{"formula": "monoclinic ordered Sn1.5Ge0.5SiN4", "sg": "Pm, #6", "case": "+1.2% biaxial strain in the (001) plane", "xc": "DFT-PBEsol", "volume [Å³/atom]": 13.6}
{"formula": "monoclinic ordered Sc0.125Ga0.125Al0.75N", "sg": "C2/m, #12", "case": "-0.75% biaxial strain in the (100) plane", "xc": "DFT-PBEsol", "lattice constant a [Å]": 9.246, "lattice constant b [Å]": 4.146, "lattice constant c [Å]": 8.168, "density [g/cm³]": 4.594, "mean distance to the nearest neighbour [Å]": 2.008, "shortest distance from Ga to its first shell of neighbours [Å]": 1.977}
{"formula": "orthorhombic NbMnIrNi", "sg": "Pmm2, #25", "xc": "MACE-MPA-0 (machine-learned potential)", "volume [Å³/atom]": 14.3}
{"formula": "orthorhombic Mn2Co3Pt3", "sg": "Pmm2, #25", "xc": "DFT-r2SCAN", "remark": "doubtful: it relaxed to a cell whose proportions differ from the given one's by over 8%", "magnetic moment [μB/atom]": 1.78}
{"formula": "trigonal Hf2CrN3", "sg": "P-3m1, #164", "case": "+4.5% biaxial strain in the (0001) plane", "xc": "PBE+rVV10L", "magnetic moment [μB/atom]": 0.21}
{"formula": "rhombohedral GeSi5C5Sn", "sg": "R3, #146", "xc": "DFT-PBE", "volume [Å³/atom]": 12.9}
{"formula": "tetragonal ordered Zn0.5Cd0.25Hg0.25Te", "sg": "P-42m, #111", "xc": "PET-OMat-S (machine-learned potential)", "formation energy [eV/atom]": -0.38}
{"formula": "willemite-II silicon nitride", "sg": "I-43d, #220", "xc": "PBE0@PBE", "calculated smallest direct gap [eV]": 6.438, "observed": "Si3N4 (cubic spinel, Fd-3m): band gap 4.8 eV (powder, soft X-ray absorption and emission spectroscopy)"}